Sr$_2$Pt$_2$Al$_3$ (space group #12) by DFT-r2SCAN => V/N 22.2 Å³ per atom
As$_4$O$_2$SeS$_3$ (space group #8) by HSE06+D3 => V/N 19.7 Å³ per atom
BaSrIn$_2$P$_2$ (space group #74) by DFT-HSE06 => V/N 31.3 Å³ per atom
Cd$_2$Zn$_3$S$_2$Se$_3$ (space group #44) by DFT-HSE06 => V/N 24.0 Å³ per atom
W7Ag (space group Cmmm) by PET-OMat-S (machine-learned potential) => V/N 16.3 Å³ per atom
diindium pentatelluride (space group #12) by HSE06+D3 => V/N 35.4 Å³ per atom [experiment: In2Te5 (C2/c): volume 35.19 Å³/atom (diffraction)]
TlO$_3$Br (space group #160) by DFT-PBEsol => V/N 17.4 Å³ per atom
Co (space group P6/mmm) by MEAM (force field) => V/N 11.2 Å³ per atom [experiment: Co (Fm-3m): volume 11.13 Å³/atom (291 K, diffraction)]
Tl2SnF2BrCl3 (space group C2) by rev-vdW-DF2 => V/N 25.6 Å³ per atom
NbCo (space group #11) by DFT-r2SCAN => V/N 14.2 Å³ per atom
LiNbIrAl (space group #216) by MACE-MPA-0+D3(BJ) (machine-learned potential) => V/N 14.2 Å³ per atom
Co2Pt6Cu5Ni3 (space group C2) by DFT-r2SCAN => V/N 12.9 Å³ per atom
TaAu$_5$ (space group #189) by PET-OMAD-S (machine-learned potential) => V/N 16.8 Å³ per atom
YAgSe$_2$ (space group #19) by DFT-PBEsol => V/N 23.7 Å³ per atom
H2Cd2O3 (space group P-3m1) by HSE06+D3 => V/N 11.1 Å³ per atom
VNi$_4$Ga (space group #2) by DFT-PBEsol (remark: doubtful: it relaxed to a cell whose proportions differ from the given one's by over 8%) => V/N 11.2 Å³ per atom
BaZn2AlGe (space group C2) by DFT-PBEsol => V/N 21.1 Å³ per atom
fluorite-type cobalt disilicide (space group #225) by PET-OMat-S (machine-learned potential) => V/N 12.8 Å³ per atom [experiment: volume 12.87 Å³/atom (diffraction)]
Cd4FeOSe4 (space group I-4) by SevenNet-l3i5 (machine-learned potential) => V/N 25.3 Å³ per atom
MnCo$_4$Al$_5$ (space group #123) by DFT-r2SCAN (remark: doubtful) => V/N 11.7 Å³ per atom
Cs$_2$BaCd$_2$S$_4$ (space group #12) by DFT-HSE06 => V/N 32.8 Å³ per atom
CdSr$_3$CaO$_5$ (space group #8) by DFT-PBEsol => V/N 15.4 Å³ per atom
Sc6Ga2O (space group Fm-3m) by SCAN+rVV10 => V/N 18.4 Å³ per atom
magnesium telluride (space group #225) by MS-B86bl => V/N 26.7 Å³ per atom [experiment: MgTe (P63mc): volume 32.42 Å³/atom (diffraction)]